F6 O2 Si3 [C2/c, #15] / r²SCAN with independent particles and HSE06's gap, at 589 nm / Δn at 589 nm (for hν < direct Eg) 0.603 / n at 589 nm (for ħω < direct Eg) 1.61
O3-NaCoO2 (10-14) surface, spin-unpolarized / r²SCAN+rVV10 / ionization energy 3.74 eV
Cu3 Li3 Ta2 Te8 [R3m, #160] / DFT (r2SCAN) / enthalpy of formation -0.55 eV/atom
O6 Sr3 U1 [P21/c, #14] / DFT (r2SCAN) / enthalpy of formation -3.35 eV/atom; vs measured: O6 Sr3 U1 (P21): formation enthalpy -3263.9 kJ/mol (298 K, from dissolution in 1.00 M HCl, solution calorimetry)
BaOs2Si2 [I4/mmm] / r²SCAN, with independent particles / Im(ñ) of the film at 193 nm 1.73 / optical constant n of the film at a wavelength of 193 nm 1.92 / thickness for OD 3 at 193 nm 61 nm
ScSbS3 [Pnma] / r²SCANh / high-frequency relative permittivity 7.04 / lowest Γ-point optical vibrational wavenumber 35 cm-1 / wavenumber of the highest vibrational mode at the Brillouin zone center with TO–LO splitting 379 cm-1
Ge2 Pt5 [C2/c, #15] / DFT (r2SCAN) / intrinsic resistivity at 300 K 42.9 μΩ·cm
GeP [Fm-3m] / DFT (r2SCAN) / theoretical VBM–CBM gap 0.00 eV; vs measured: GeP (C2/m): band gap 0.9 eV
ScRh3Ga2 [Cmmm] / r²SCAN with the coupling to phonons / Sommerfeld coefficient γ (r2SCAN, SOC-corrected where applicable) 5.93 mJ/(mol K²)
Sr2AuSb [Fm-3m] / r²SCAN+rVV10 / G-modulus 26 GPa / Young's modulus of elasticity 64 GPa
Sc2PdB3C3Bi [P-6] / DFT (r2SCAN) / G-modulus 62 GPa / Young's modulus of elasticity 157 GPa
Hf1 In2 N4 Zn1 [Pmn21, #31] / DD-RSH-CAM with spin-orbit coupling / theoretical VBM–CBM gap 2.68 eV